DFT results

GdPtSi [I41md] by r²SCAN -> magnetic moment 2.44 Bohr magnetons per atom
Hf₃Se₁₀TiZr, substitutional S on the Se site (site 2 of 10) in a sheet, 1 out of 20 by PET-OMAD-S (machine-learned potential) -> substitution energy E_sub -0.41 eV
orthorhombic BaS₃Te [Pnma], substitutional Sr on the Ba site, Sr doping level: 25% by HSE -> lattice parameter a 7.516 Å, lattice parameter b 6.957 Å, unit-cell edge length c 10.95 Å, average nearest-neighbor distance at the 9-coordinate dopant site 3.346 Å, relative variation of the volume per atom -1.685 %
triclinic Pd₃PtSe₆Te₂ [P1] by OFR2 -> D(E) averaged from about 0.4 eV below to about 0.4 eV above EF 0.403 states/eV per atom
orthorhombic SiTiW [Pnma], substitutional Nb on the Ti site, 1 out of 8 by r2SCAN+SOC -> D(E) averaged from about 0.4 eV below to about 0.4 eV above EF 0.451 states/eV per atom
Gd2Au2Sn [P4/mbm] by r²SCAN -> atomic volume 24.0 Å³/atom
cubic BCo₆Zr₂ [Fm3̄m], neutral B vacancy, 36 atoms per supercell by r2SCAN+rVV10 -> D(E) averaged from about 0.4 eV below to about 0.4 eV above EF 0.577 states/eV per atom, spin polarisation near the Fermi level -73.78 %, net μ_spin per cell 13.88 μ_B, largest local spin magnetic moment μ_spin 1.014 μ_B
orthorhombic ordered PbS₀.₈₇₅Se₀.₁₂₅ [Cmmm], substitutional Cl on the S site (site 2 of 3), 1 out of 14 by DFT-LDA (remark: doubtful) -> substitution energy E_sub -0.34 eV
rhombohedral InGaZnO₄ (indium gallium zinc oxide) [R3m], substitutional Hg on the In site, 1 out of 4 by HSE -> calculated largest eigenvalue gap in the neighborhood of the Fermi level 1.653 eV, calculated energy of the lowest unoccupied state relative to the highest occupied state 0.000 eV, net μ_spin per cell 1 μ_B, largest local spin magnetic moment μ_spin 0.161 μ_B [lab value: undoped InGaZnO4 (R-3m): band gap 3.27 eV (powder, optical gap)]
monoclinic Cd₃Hg₆Se₄Te₈Zn₃ [C2] by PET-MAD-S 1.6 (machine-learned potential) -> ΔHf -0.44 eV per atom
rhombohedral CdS₃Se₃Zn₅ [R3], neutral Zn vacancy (site 2 of 3), 24 atoms per supercell by HSE (remark: doubtful: the moment doesn't fit the electron count, so bands are partly filled on this k-mesh) -> calculated largest eigenvalue gap in the neighborhood of the Fermi level 1.910 eV, calculated energy of the lowest unoccupied state relative to the highest occupied state 0.000 eV, net μ_spin per cell 0.999 μ_B, largest local spin magnetic moment μ_spin 0.108 μ_B
CaGe2, (11-20) film, about 10 Å thick, with Sr for the outermost Ca by GGA-PBEsol -> D(E) averaged from about 0.2 eV below to about 0.2 eV above EF 0.518 states/eV per atom
tetragonal Ba₂GeIrPt [P4/nmm] by HSE -> D(E) averaged from about 0.4 eV below to about 0.4 eV above EF 0.307 states/eV per atom, Voigt–Reuss–Hill shear modulus 21.65 GPa, VRH Young's modulus 56.85 GPa, stiffness matrix element C11 110.2 GPa, stiffness matrix element C12 44.42 GPa, stiffness matrix element C13 27.48 GPa
trigonal AlHf₂Mn₈Nb [P3m1], substitutional Sc on the Hf site (next to 3 Al, 12 Mn and 1 Nb), 1 out of 6 by GGA-PBEsol (remark: doubtful) -> net μ_spin per cell 2.367 μ_B
DyCuOSe [P4/nmm], (100) surface, 3.8 Å film by GGA-PBEsol (remark: not the ground state) -> γ_surf 0.66 J m⁻²
MgTi [P4/nmm], Sn substituting for Mg, 1 in 18 by r2SCAN+rVV10 (remark: doubtful: it includes the strain energy of another functional's geometry) -> substitution energy E_sub -0.67 eV
Ga3Al2NP4, (010) film, about 8 Å thick (on the ordered crystal's own axes), with As for the outermost P by HSE -> ionisation energy 5.91 eV
(100) tetragonal Sb₅ScY₄ surface [I4/m], 14.4 Å thin film by GGA-PBEsol -> calculated bandgap energy 0.00 eV
(001) orthorhombic Bi₂LaSb₂ surface [Cmcm], 4.7 Å thin film by GGA-PBEsol -> work function Φ 3.56 eV
ScOBr [Pmmn], sheet, 1 layer by HSEsol -> calculated bandgap energy 4.74 eV
tetragonal GeO₄U [I4₁/a], neutral Ge vacancy, 24 atoms per supercell by GGA-PBEsol -> net μ_spin per cell 3.999 μ_B, largest local spin magnetic moment μ_spin 1.128 μ_B
MgCdZnTe3 [Cm], (010) surface, 6.7 Å film by mBEEF -> ionisation energy 5.82 eV
trigonal S₇Sn₃TeTi [P3m1], substitutional Cl on the S site (site 2 of 7), 1 out of 21 by r²SCAN (remark: doubtful: it includes the strain energy of another functional's geometry) -> substitution energy E_sub -0.14 eV
rhombohedral Bi₆MoO₁₂ [R3̄] by HSE -> ΔHf -1.29 eV per atom